Simulation summary

Compound  Space group  System  Functional  Remark  Result  experiment
Mo2CoNiSi2  R-3m  +0.75% uniaxial strain along [11-20]  PET-OMat-S (machine-learned potential)  -  volume 15 Å³ per atom  -
α-silicon nitride  -  +1% equibiaxial strain in (0001), other strain components zero  GFN1-xTB (tight binding)  doubtful  hole effective mass mh* harmonically averaged over directions 2.530 m0  -
SnSi2  C2/m  -  PET-OMat-S (machine-learned potential)  -  volume 25 Å³ per atom  -
BaCaTi2O6  Amm2  -  WC  doubtful  conduction-band effective mass 0.69 m0  -
MgZnO2  P-3m1  -  PET-MAD-S 1.6 (machine-learned potential)  -  lowest optical-branch frequency at the BZ center (negative for an imaginary mode) 84.86 cm-1  -
rock-salt strontium telluride  Fm-3m  biaxially strained by +1.6% in the (001) plane  DFT-LDA  without LO-TO splitting  highest optical phonon frequency at Γ 131 cm-1  -
Si4N4Cl3Br  -  2D sheet  GGA-PBE  doubtful  E_vac − E_CBM 3.5 eV  -
InGa2AlO6  R3  -1.5% uniaxial strain parallel to [0001]  MACE-MPA-0 (machine-learned potential)  -  volume 10 Å³ per atom  -
ilmenite-type zinc metagermanate  R-3  biaxially strained by +1% in the (10-10) plane  rigid-ion Morse (force field)  -  volume 10 Å³ per atom  -
InTe  Pnnm  -  GGA-PBEsol  -  lowest optical-branch frequency at the BZ center (negative for an imaginary mode) 14.96 cm-1  -
silicon carbide (SiC)  P3m1  biaxially strained by -2.4% in the (10-10) plane  GGA-PBEsol  without LO-TO splitting  highest optical phonon frequency at Γ 974 cm-1  unstrained SiC (3C (zinc blende), F-43m): highest zone-centre phonon 797.5 cm⁻¹ (292 K, FTIR reflectance)
GeSi3O8  P3m1  -  GGA-PBE  -  theoretical electronic band gap 4.7 eV  -
Al3PAsSb  P3m1  -  GGA-PBE  -  conduction-band effective mass 0.34 m0  -
Pt3NiGe2Si2  Pm  -  PET-OMat-S (machine-learned potential)  -  Hill-averaged shear modulus GH 54.71 GPa; Young's modulus E in the Hill approximation 146.8 GPa  -
YGe2SbTe5  P3m1  -  rev-vdW-DF2  -  unit cell dimension a 4.276 Å; lattice parameter c 17.22 Å; ρ_calc 6.055 g/cm^3; mean NN distance 2.979 Å  -
gallium phosphate (GaPO4)  I-4  -  GGA-PBEsol  -  lowest optical-branch frequency at the BZ center (negative for an imaginary mode) 131.7 cm-1; average high-frequency dielectric constant 2.489; n∞ (orientational average) 1.578; optical birefringence (extraordinary minus ordinary) 0.013  GaPO4 (P3121): electronic permittivity 2.57 (optical); GaPO4 (cristobalite type): refractive index 1.56 (at 589 nm)
GaB2As2P  Amm2  -  r2SCAN+rVV10  -  ρ_calc 3.768 g/cm^3; mean NN distance 1.974 Å; unit cell dimension a 7.423 Å; cell parameter along the b axis 3.474 Å; lattice parameter c 18.60 Å  -
MgV2O4  I41/amd  -  r²SCAN  -  magnetic moment per atom 0.0 μ_B/atom  -
In2GaAl2P5  R3m  -  HSE06+D3(BJ)  -  theoretical smallest direct gap 1.990 eV  -
Nb2RuAg  P4/mmm  on the lattice of Nb2RuCu  r2SCAN+rVV10  -  density of states within about 0.2 eV of the Fermi energy 0.758 states/eV per atom; Fermi velocity averaged over the Fermi surface 3.142 10⁵ m/s  -
tungsten diphosphide (WP2)  I4/mmm  at the lattice parameters of WAs2  PBE+D3(BJ)  -  mean NN distance 2.569 Å; mean distance d_avg of the 4 nearest atoms from the P site 2.569 Å  -
MgCd2Ca2HgO6  Cm  -  GGA-PBEsol  -  ρ_calc 5.731 g/cm^3; mean NN distance 2.177 Å; unit cell dimension a 11.70 Å; cell parameter along the b axis 3.831 Å; lattice parameter c 8.091 Å; β (conventional cell) 90.68 degrees  -
Zr3Nb2O10  C2/m  -1.6% uniaxial strain parallel to [100]  GGA-PBEsol  -  volume 11 Å³ per atom  -
InBSb2  P-4m2  +2% biaxial strain in the (001) plane  GGA-PBE  -  strain-induced change in total energy 5.268 meV/atom; average in-plane stress (tensile positive) 1.589 GPa  -
Cs4PbCTe  R3m  -  WC  -  volume 51 Å³ per atom  -
TiZrC2  P4/mmm  -  DFT-LDA  -  density of states within about 0.2 eV of the Fermi energy 0.159 states/eV per atom  -
CuIn5Se8  P-42m  -1% biaxial strain in the (001) plane  PET-OMAD-S (machine-learned potential)  -  volume 27 Å³ per atom  -
In8P7Sb  Cm  -  PET-OMat-S (machine-learned potential)  -  Hill-averaged shear modulus GH 28.30 GPa; Young's modulus E in the Hill approximation 72.14 GPa  -
Li2MnF5  C2/c  -  PBE+U  -  E_form -3.0 eV/atom  -
Hf2TiCN2  P3m1  biaxially strained by +0.5% in the (11-20) plane  GGA-PBE  -  volume 11 Å³ per atom  -
tin monosulfide (SnS)  -  2D sheet  GGA-PBEsol  -  lowest optical-branch frequency at the BZ center (negative for an imaginary mode) 42.09 cm-1  -
Hf5NbC6  C2/m  -  GGA-PBE  -  E_form -1.0 eV/atom  -